Simulation summary

Task: estimate the GGA-PBEsol result for SbAlO<sub>3</sub> (space group No. 160).
Answer: cell volume per atom 11.3 Å³/atom

Experimentally, HgS (P3221) has a volume of 23.55 Å³/atom (diffraction).
Q: What does MACE-MPA-0+D3(BJ) (machine-learned potential) give for cinnabar (mercury(II) sulfide) (space group No. 154)?
A: The cell volume per atom is 23.9 Å³/atom.

Task: estimate the HSE06+D3(BJ) result for TiPtSTe3 (space group Pm).
Answer: cell volume per atom 22.7 Å³/atom

Task: estimate the HISS result for GaAlIn2PAs3 (space group Pmm2).
Answer: cell volume per atom 24.4 Å³/atom

Q: What does GGA-PBEsol give for AuGaSe<sub>2</sub> (space group No. 84) ((110) plane strained biaxially by +1%)?
A: The cell volume per atom is 29.5 Å³/atom.

Task: estimate the PET-OMat-S+D3(BJ) (machine-learned potential) result for AlGaP<sub>2</sub> (space group No. 115) (m/n superlattice, m = 1, n = 1).
Answer: cell volume per atom 20.2 Å³/atom

Task: estimate the MACE-MPA-0 (machine-learned potential) result for La<sub>2</sub>Rh<sub>3</sub>Ge (space group No. 166).
Answer: cell volume per atom 19.4 Å³/atom

Task: estimate the PBEsol+D3(BJ) result for KNa<sub>2</sub>As (space group No. 225).
Answer: cell volume per atom 22.8 Å³/atom

Measurements on unstrained LiZnPO4 (Cc) find a volume of 11.97 Å³/atom (diffraction).
Q: What does optB88-vdW+U give for lithium zinc orthophosphate (LiZnPO<sub>4</sub>) (space group No. 82) (uniaxially strained by +1% along [100])?
A: The cell volume per atom is 11.7 Å³/atom.

Q: What does PET-OMAD-S (machine-learned potential) give for Cs<sub>3</sub>Rb<sub>2</sub>CuSb<sub>2</sub> (space group No. 166)?
A: The cell volume per atom is 40.2 Å³/atom.

Q: What does PET-OMat-S (machine-learned potential) give for InGa3P4 (space group Pm) (at 3 GPa)?
A: The cell volume per atom is 21.4 Å³/atom.

Q: What does r2SCAN+SOC give for ScPb (space group No. 11)?
A: The cell volume per atom is 25.0 Å³/atom.

Q: What does PET-MAD-S 1.6+D3(BJ) (machine-learned potential) give for LiCd<sub>2</sub>InTe<sub>4</sub> (space group No. 121)?
A: The cell volume per atom is 33.3 Å³/atom.

Task: estimate the HSE result for SnPbGe<sub>2</sub> (space group No. 26).
Answer: cell volume per atom 30.2 Å³/atom

Task: estimate the GGA-PBEsol result for SrYCd<sub>4</sub> (space group No. 119).
Answer: cell volume per atom 27.3 Å³/atom

Measurements on YSb (Fm-3m) find a volume of 29.28 Å³/atom (diffraction).
Q: What does PET-OMAD-S (machine-learned potential) give for rock salt yttrium monoantimonide?
A: The cell volume per atom is 28.6 Å³/atom.